DFT results

Formula, Space group, Case, expt., Theory, V/N [Å³ per atom]
WMoO₆, "Imma, orthorhombic", at 1.5 GPa, -, PET-OMAD-S (machine-learned potential), 13.8
B2 AuZn, "Pm3̄m, cubic", at 8 GPa, AuZn (Pm-3m) at ambient pressure: volume = 15.48 Å³/atom (diffraction), r2SCAN, 14.9
Au₃PdCu₄Sn₄, "Amm2, orthorhombic", -0.75% uniaxial strain along [100], -, PBEsol, 17.3
InAlPAs, "P3m1, trigonal", -, -, PET-OMAD-S (machine-learned potential), 24.1